DFT results

Compound  Symmetry  System  Method  Remark  Result  measured
Ti3CAs  Cmcm  -  DFT (PBEsol)  -  volume 13.4 Å^3/atom  -
WTiSiGe3  C2  -  r2SCAN+SOC  -  electronic density of states near the Fermi level (within about 0.2 eV) 0.337 states/eV per atom  -
HfTiNiSi3  Amm2  -  MACE-MPA-0 (machine-learned potential)  -  bulk modulus B_0 130 GPa  -
Ba2CN2Br2  C2/m  neutral point defect Br_i, 28-atom cell  r2SCAN meta-GGA  -  net spin magnetic moment per cell 1 Bohr magnetons; largest local magnetic moment (spin contribution) 0.096 Bohr magnetons  -
Lu3ScO6  R-3  point defect La_Sc (site 1 of 2), 1 in 4  MACE-MPA-0 (machine-learned potential)  -  energy of substitution 2.33 eV  -
KInO2 (11-20) surface  P6_3/mmc  5.0 Å film  HISS  -  ionization energy 5.66 eV  -
Pt8Cu  I4/mmm  neutral point defect Cu_Pt (next to 2 Cu and 10 Pt), 27-atom cell, Pt-rich  r2SCAN+SOC  doubtful: it includes the strain energy of another functional's geometry  energy of formation 0.16 eV  -
NiCu2Al  R3m  -  N12  -  electronic density of states near the Fermi level (within about 0.2 eV) 0.416 states/eV per atom; Fermi velocity averaged over the Fermi surface 5.741 10⁵ m/s  -
Ga3AlAs3Sb  R3m  (11-20) surface, 10.2 Å film  HSE06 hybrid DFT  -  specific surface energy 0.61 J/m^2  -
LiCuAl2Se4  I-42m  -  r2SCANh  -  volume 22.0 Å^3/atom  -
Cu2GeSTe2 (100) surface  Imm2  8.3 Å film  r2SCAN meta-GGA  -  mean NN distance 2.331 angstrom; slab thickness d between the centres of the outermost atoms 6.429 angstrom; minimum atomic pair distance r_min 2.188 angstrom  -
KO  Cmce  (110) surface, 9.6 Å film  r2SCAN meta-GGA  -  electron affinity χ 0.54 eV  -
Ti4Nb3VN8  Cm  point defect Zr_Ti (site 3 of 4), 1 in 12  r2SCAN+SOC  -  electronic density of states near the Fermi level (within about 0.4 eV) 0.423 states/eV per atom  -
Pd5Zn (10-10) surface  P-62m  16.3 Å film  DFT-LDA  -  calculated E_gap 0.00 eV  -
CdIn4Sb4S  R3m  (11-20) surface, 6.8 Å film  HSE06 hybrid DFT  -  electron affinity χ 4.14 eV  -
Ba5SSe4  Immm  point defect P_Se (site 2 of 2), 1 in 20  r2SCAN meta-GGA  -  calculated largest energy gap near the Fermi level 1.260 eV; calculated HOMO-LUMO gap 0.699 eV  -
MgTe  Cmc2_1  -  DFT (PBEsol)  -  θ_D from the mean sound velocity 178.8 K  -
Cu3Sn  -  (0001) film, about 8 Å thick  AM05  doubtful: the k-mesh, or the interpolation on it, may be too coarse  work function φ 4.46 eV  -
Bi2Te3  Pnma  -  rVV10  -  ΔE_f -0.17 eV per atom  Bi2Te3 (R-3m): formation enthalpy -79.21 kJ/mol, or -0.1642 eV/atom (powder, 298 K, EMF of concentration cells)
anticotunnite Li2O (010) surface  -  4.6 Å film  r2SCAN+rVV10  -  electron affinity χ 1.21 eV  -
SnGe5Si2  I-4  point defect Sb_Sn, 1 in 5  GFN1-xTB (tight binding)  -  calculated HOMO-LUMO gap 0.000 eV  -
In5Ga2Sb7  F222  Hg substituting for In (site 3 of 3), 1 in 15  r2SCAN meta-GGA  -  a-axis lattice constant 3.187 angstrom; unit-cell edge length b 8.113 angstrom; unit-cell edge length c 57.09 angstrom; average distance from the dopant site to its 6 nearest neighbors 3.061 angstrom; atomic volume change ΔΩ/Ω_0 -0.354 %  -
Nb4AuSiC2 (11-20) surface  P-6m2  6.3 Å film  DFT (PBEsol)  -  work function φ 3.79 eV  -
SiGe  P2_1/m  point defect As_Ge (next to 1 Ge and 3 Si), 12.5% As  DFT (PBEsol)  -  calculated largest energy gap near the Fermi level 0.289 eV; calculated HOMO-LUMO gap 0.000 eV  Si0.5Ge0.5 (alloy, amorphous): optical gap 1.43 eV (film, hydrogenated a-Si,Ge:H, about 50 at.% Ge, magnetron sputtered, Tauc plot)